Computed values

PET-OMat-S (machine-learned potential) run on ZnO (F-43m), +3% uniaxial strain along [001] finished: mean atomic volume = 12.5 Å3/atom; vs measured: unstrained ZnO (P63mc): volume = 11.90 Å³/atom (293 K, diffraction)
PBEsol run on orthorhombic La4Cu3Ge (Pmm2, #25) finished: mean atomic volume = 24.1 Å3/atom
r²SCAN run on cubic SnSTe (F-43m, #216) finished: mean atomic volume = 29.3 Å3/atom
PET-OMat-S (machine-learned potential) run on tetragonal Ag2CdPbTe4 (I-42m, #121) finished: mean atomic volume = 35.7 Å3/atom